DFT results

Task: estimate the DFT (PBEsol) result for ThGeSe [I4/mmm] (+1.2% uniaxial strain along [100]).
Answer: volume 23.5 Å³/atom

Q: What does PET-OMat-S (machine-learned potential) give for LaAgZn [P-6m2]?
A: The volume is 23.9 Å³/atom.

Q: What does DFT-LDA give for a freestanding sheet of Ge2PBr (-1.2% uniaxial strain along a shortest lattice vector)?
A: The ionization energy is 5.75 eV.

Experimentally, GaSe (P63/mmc) has a volume of 24.24 Å³/atom (diffraction).
Q: What does r2SCAN+D3(BJ) give for β-GaSe [P63/mmc]?
A: The volume is 24.5 Å³/atom.

Q: What does LAK give for ordered BaZr0.5Ti0.5O3 [P4/mmm] (-1.5% biaxial strain in the (001) plane)?
A: The calculated smallest direct gap is 2.579 eV.

Q: What does DFT (PBE) give for Al4As3PO16 [I-4] (+1.5% uniaxial strain along [001])?
A: The lattice constant a is 7.237 Å, the lattice constant c is 15.43 Å, the density is 2.546 g/cm³, the mean distance to the nearest neighbour is 1.679 Å, the shortest distance from Al to its first shell of neighbours is 1.756 Å and the longest distance from Al to its first shell of neighbours is 1.767 Å.

Q: What does PET-MAD-S 1.6 (machine-learned potential) give for Sn5C3 [Pmm2]?
A: The bulk modulus is 94 GPa.

Q: What does DFT (PBE) give for LiCrRu2 [Fm-3m] (+1% biaxial strain in the (001) plane) (remark: without LO-TO splitting)?
A: The highest zone-center phonon frequency is 497 cm-1.